{"formula": "Zn₅CuHf₆", "sg": "No. 12", "case": "gallium dopant on a zinc site (site 1 of 3), 1 in 10", "xc": "r2SCAN", "lattice constant a [Å]": 8.023, "lattice constant b [Å]": 13.87, "lattice constant c [Å]": 4.622, "mean distance from the doped site to its 8 nearest neighbours [Å]": 2.837, "change in volume per atom [%]": 0.082}
{"formula": "MoYN₃", "sg": "No. 15", "case": "tantalum dopant on a molybdenum site, 1 in 8", "xc": "WC", "net spin moment of the cell [μB]": 0.968, "largest spin moment on one atom [μB]": 0.540}
{"formula": "AgScP₂Se₆", "case": "free-standing 2D crystal", "xc": "PBEsol", "electron affinity [eV]": 4.0}
{"formula": "In₂RhIr", "sg": "No. 123", "xc": "r2SCAN", "density of states within about 0.4 eV of the Fermi level [states/eV per atom]": 0.408}
{"formula": "Zr₅Ge₄", "sg": "No. 193", "case": "scandium dopant on a zirconium site (8-fold site), 1 in 20", "xc": "optB88-vdW", "density of states within about 0.4 eV of the Fermi level [states/eV per atom]": 0.582}
{"formula": "Sn8Ge7Si", "sg": "P1", "case": "As substituting for Sn (site 3 of 8), 1 in 16", "xc": "HSE06", "density of states within about 0.4 eV of the Fermi level [states/eV per atom]": 0.139}
{"formula": "Zn₂Cu₇", "case": "thin (101̄0)-oriented layer, about 12 Å thick, with Ni for the outermost Cu", "xc": "HISS", "calculated band gap [eV]": 0.0}
{"formula": "AuAs₂F₁₂", "sg": "No. 2", "case": "chlorine dopant on a fluorine site (site 5 of 6), 1 in 24", "xc": "r²SCAN+D4", "remark": "doubtful: it includes the strain energy of another functional's geometry", "substitution energy [eV]": 1.3}
{"formula": "V₃KO₈", "sg": "No. 11", "case": "lithium dopant on a potassium site, 1 in 4", "xc": "r²SCAN+D3(BJ)", "substitution energy [eV]": 0.9}
{"formula": "NbTa₄Te₄", "sg": "No. 87", "xc": "MACE-MPA-0 (machine-learned potential)", "volume [Å³/atom]": 21}
{"formula": "(100)-oriented CuCo₂Ti₂ surface", "sg": "No. 127", "case": "13.3 Å film", "xc": "PBEsol", "work function [eV]": 3.9}
{"formula": "TiRh5As", "sg": "P4/mmm", "case": "Ir substituting for Rh (11-fold site), 1 in 20", "xc": "r²SCAN+SOC", "density of states within about 0.4 eV of the Fermi level [states/eV per atom]": 0.743}
{"formula": "zeta′-SnAu₅", "case": "gallium dopant on a gold site (next to 9 Au and 3 Sn), 1 in 20", "xc": "AM05", "remark": "doubtful", "density of states within about 0.4 eV of the Fermi level [states/eV per atom]": 0.280}
{"formula": "Pt₂NiCoFe₁₂", "sg": "No. 139", "xc": "LDA", "net moment [μB/atom]": 2.2}
{"formula": "Y2AuP2O", "sg": "C2/m", "case": "(110) surface, 7.7 Å film", "xc": "HSE06", "calculated band gap [eV]": 0.6}
{"formula": "Zn₃Cu₂Au₄", "case": "thin (001)-oriented layer, about 12 Å thick (on the ordered crystal's own axes), with Cd for the outermost Au", "xc": "PBEsol", "density of states within about 0.2 eV of the Fermi level [states/eV per atom]": 0.315}
{"formula": "Co₄Mn₃Si", "sg": "No. 139", "case": "aluminum dopant on a silicon site, 1 in 4", "xc": "r2SCAN", "density of states within about 0.4 eV of the Fermi level [states/eV per atom]": 0.598, "spin polarisation near the Fermi level [%]": 63.93, "net spin moment of the cell [μB]": 51.01, "largest spin moment on one atom [μB]": 3.187}
{"formula": "GaNi₄Sc₂Ge₃", "sg": "No. 115", "xc": "rev-vdW-DF2", "density of states within about 0.4 eV of the Fermi level [states/eV per atom]": 0.617}
{"formula": "beta-TiBa₂O₄", "case": "hydrogen dopant on an oxygen site (site 1 of 4), 1 in 16", "xc": "PBEsol+SOC", "net spin moment of the cell [μB]": 1, "largest spin moment on one atom [μB]": 0.494, "largest orbital moment on one atom, in size [μB]": 0.006}
{"formula": "VCuO₃", "sg": "No. 204", "xc": "r2SCAN", "energy of formation [eV/atom]": -1.9}
{"formula": "(001)-oriented Sn₂Co₄YGe₄ surface", "sg": "No. 121", "case": "12.5 Å film", "xc": "HSE06", "remark": "doubtful: it includes the strain energy of another functional's geometry", "surface energy [J/m2]": 1.5}
{"formula": "PdYAs₂", "sg": "No. 129", "xc": "r²SCAN+D3(BJ)", "density of states within about 0.2 eV of the Fermi level [states/eV per atom]": 0.700}
{"formula": "ordered Cs₀.₂K₀.₈H", "sg": "No. 12", "xc": "PBEsol", "remark": "without LO-TO splitting", "top optical phonon [cm-1]": 752}
{"formula": "CdSn3Se4", "sg": "R-3m", "case": "(10-10) surface, 4.8 Å film", "xc": "WC", "remark": "doubtful: it includes the strain energy of another functional's geometry", "surface energy [J/m2]": 0.4}
{"formula": "CuLaMg", "sg": "No. 189", "case": "neutral antisite lanthanum on the copper sublattice (9-fold site), 27-atom cell", "xc": "r2SCAN", "mean outward shift of the defect site's first shell of neighbours [Å]": 0.128, "largest shift of a host atom [Å]": 0.232}
{"formula": "CN", "sg": "Pnnm", "xc": "r2SCAN", "lattice constant a [Å]": 3.933, "lattice constant b [Å]": 5.293, "lattice constant c [Å]": 2.363, "density [g/cm³]": 3.513, "mean distance to the nearest neighbour [Å]": 1.426, "shortest distance between two atoms [Å]": 1.426, "experiment": "a = 3.935 Å (single crystal, synchrotron single-crystal XRD, on the paper's own axes)"}
{"formula": "(110)-oriented Pt₂YCa surface", "sg": "No. 123", "case": "7.3 Å film", "xc": "PBEsol", "surface energy [J/m2]": 1.1}
{"formula": "(010)-oriented HfCs₂Cl₄Br₂ surface", "sg": "No. 12", "case": "14.7 Å film", "xc": "HSE06", "electron affinity [eV]": 2.5}
{"formula": "MnNiSe2S2", "sg": "Cm", "xc": "r²SCAN+rVV10", "remark": "doubtful: it includes the strain energy of another functional's geometry", "energy of mixing from MnNiS4 and MnNiSe4 in the C2/m structure [meV/atom]": 3.719}
{"formula": "(001)-oriented SnCuBaSb surface", "sg": "No. 63", "case": "12.0 Å film", "xc": "r2SCAN", "mean distance to the nearest neighbour [Å]": 2.831, "distance between the film's outermost nuclei [Å]": 9.773, "shortest distance between two atoms [Å]": 2.572}
{"formula": "Pt₅RhY₂", "sg": "No. 55", "case": "neutral interstitial hydrogen atom, 32-atom cell, from the pure elements", "xc": "PET-MAD-S 1.6 (machine-learned potential)", "defect formation energy [eV]": 0.0}
{"formula": "Hf3N4", "sg": "C2/m", "case": "Lu substituting for Hf (site 2 of 2), 1 in 12", "xc": "HSE06", "remark": "doubtful", "net spin moment of the cell [μB]": 0.996}